According to EAM (force field), monoclinic AgAl5Cu4 [Cm] (remark: doubtful: it relaxed to a cell whose proportions differ from the given one's by over 8%) has a cell volume per atom of 15.8 A^3/atom.

At the PBEsol level, monoclinic Cs2FGaH5Li [Cm] shows a cell volume per atom of 16.1 A^3/atom.

According to CHGNet 0.3.0 (machine-learned potential), cubic Fe4GeO8Zn [F-43m] has a cell volume per atom of 11.1 A^3/atom.

According to r²SCAN, orthorhombic ordered Hf0.5Ti0.5Si2 [F222] has a cell volume per atom of 15.0 A^3/atom.

According to PBE, phenacite-type Ge3N4 has a cell volume per atom of 12.7 A^3/atom.

According to PET-OMat-S (machine-learned potential), orthorhombic AlGaInSb3 [Imm2] has a cell volume per atom of 32.2 A^3/atom.

According to r²SCAN, cubic Al4BiLa3O12 [Im-3m] has a cell volume per atom of 10.8 A^3/atom.

At the SevenNet-l3i5 (machine-learned potential) level, cubic ReRuTa2 [Fm-3m] shows a cell volume per atom of 16.3 A^3/atom.

At the PBE level, tetragonal ordered Si0.75Ge0.25 [P-4m2] shows a cell volume per atom of 21.2 A^3/atom.

According to PBEsol, TaSiAs [P4/nmm] has a cell volume per atom of 15.9 A^3/atom. Experimentally, it has a volume of 16.03 Å³/atom (diffraction).

According to PBE, B2NAs [C2/m] has a cell volume per atom of 11.4 A^3/atom.

According to PBEsol, monoclinic O6ThTi2 [C2/m] has a cell volume per atom of 12.7 A^3/atom. When it is measured, the volume is 12.84 Å³/atom (diffraction).

At the SevenNet-l3i5 (machine-learned potential) level, hexagonal AlMnNi [P6_3/mmc] shows a cell volume per atom of 12.3 A^3/atom.

At the PBE level, monoclinic Al5InN6 [Pm] shows a cell volume per atom of 11.5 A^3/atom.

At the LDA level, monoclinic Hf2O8SnZr [Pm] shows a cell volume per atom of 10.8 A^3/atom.

According to r²SCAN, orthorhombic ordered In0.5Al0.5P0.75As0.25 [Amm2] has a cell volume per atom of 23.5 A^3/atom.

According to PBE+D3(BJ), Janus SnSSe [P3m1] has a cell volume per atom of 24.0 A^3/atom.

At the WC level, gray tin (Sn) shows a cell volume per atom of 34.7 A^3/atom. Measurements on it find a volume of 34.19 Å³/atom (diffraction).

According to PBEsol, tetragonal ordered Al2P0.5Sb0.5Bi [I-42m] has a cell volume per atom of 27.9 A^3/atom.

According to vdW-DF-cx, tetragonal C2Hf2NNb2P [I4/mmm] has a cell volume per atom of 12.8 A^3/atom.

According to LAK, cubic AuK3O [Pm-3m] has a cell volume per atom of 28.9 A^3/atom. When it is measured, the volume is 28.78 Å³/atom (diffraction).

At the EAM (force field) level, rhombohedral AgCu3Mg2 [R-3m] shows a cell volume per atom of 16.4 A^3/atom.

At the GFN1-xTB (tight binding) level, CuAu-ordered Ga2AsP [P-4m2] shows a cell volume per atom of 23.2 A^3/atom.

At the Stillinger-Weber (force field) level, CdHgTe2 [P3m1] shows a cell volume per atom of 33.8 A^3/atom.

According to MACE-MPA-0 (machine-learned potential), orthorhombic Al2InP3 [Cmc2_1] has a cell volume per atom of 22.6 A^3/atom.

At the PBE level, spinel In2O4Zn shows a cell volume per atom of 13.2 A^3/atom.

According to PBE, trigonal Pb3SSeTe [P3m1] has a cell volume per atom of 30.7 A^3/atom.

At the SevenNet-0 (machine-learned potential) level, SiGe3 [Imm2] shows a cell volume per atom of 22.8 A^3/atom.

According to PET-OMat-S (machine-learned potential), Nb4V2C3N3 [C2/m] has a cell volume per atom of 10.6 A^3/atom.

At the r²SCAN+D4 level, chalcopyrite AgGaS2 shows a cell volume per atom of 21.2 A^3/atom. In the lab, it shows a volume of 21.30 Å³/atom (diffraction).

According to PET-OMat-S (machine-learned potential), NbP [I41md] has a cell volume per atom of 16.2 A^3/atom.

At the PET-MAD-S 1.6+D3(BJ) (machine-learned potential) level, ZrI4 [P2/c] shows a cell volume per atom of 40.2 A^3/atom.